According to DFT (r2SCAN), kagome CsTi3Bi5 has a stiffness matrix element C33 of 20.3 GPa, a stiffness matrix element C44 of 9.3 GPa and a stiffness matrix element C66 of 23.1 GPa.

According to DFT-PBEsol, orthorhombic Cr7C3 has a net spin moment of 0.00 μB per atom.

At the optB88-vdW level, B2 RuGa (Pm-3m) shows a cell length a of 3.030 Å. Experiment gives RuGa (Pm-3m) a = 3.01 Å (CsCl type).

According to HSE06+D3, orthorhombic Cs2SO4 (remark: without LO-TO splitting) has a highest optical phonon frequency at Γ of 1170 cm⁻¹.

At the hybrid DFT (HSE06) level, iron germanide (Fe2Ge3) (P-4c2) shows a volume of 14.9 Å3/atom.

According to MS2, iron chromium oxide (FeCr2O4) (Fd-3m) has a volume of 10.4 Å3/atom. Experiment gives FeCr2O4 (Fd-3m) a volume of 10.50 Å³/atom (diffraction).

According to revPBE, tetragonal TbPO4 (remark: the highest polar mode's) has a zone-center TO phonon frequency of 993 cm⁻¹.

According to optB88-vdW, LaCuOS (P4/nmm) has an E_form of -2.23 eV per atom.

At the RPBE level, V2CAs (P63/mmc) shows a spin moment per V atom of 0.00 μ_B.

According to DFT-PBEsol, iron molybdenum oxide (Fe2Mo3O8) (P63mc) has a volume of 10.8 Å3/atom. In the lab, it shows a volume of 11.20 Å³/atom (diffraction).

At the BLYP level, ZnSO4·7H2O (P212121) shows an E_form of -1.05 eV per atom. When it is measured, the formation enthalpy is -3077.8 kJ/mol for ZnSO4(H2O)7 (298 K).

At the HSEsol level, aragonite (CaCO3) shows a cell length a of 5.649 Å, a cell parameter along the b axis of 4.917 Å and a lattice parameter c of 7.892 Å. Measurements on it find a = 5.739, b = 4.962, c = 7.971 Å (diffraction, on the paper's own axes).

According to PBE0, tetragonal BiOBr (P4/nmm) has a highest zone-center phonon frequency with LO-TO splitting of 540 cm⁻¹.

At the hybrid DFT (HSE06) level, rhombohedral B4C (R-3m) shows a lattice parameter c of 12.031 Å. As measured, B4C (R-3m) has a = 5.6, c = 12.07 Å.

At the DFT-PBEsol level, L21 Ni2TiIn shows a volume of 13.8 Å3/atom.

According to hybrid DFT (HSE06), zircon-type ScPO4 (remark: without LO-TO splitting) has a highest optical phonon frequency at Γ of 1098 cm⁻¹.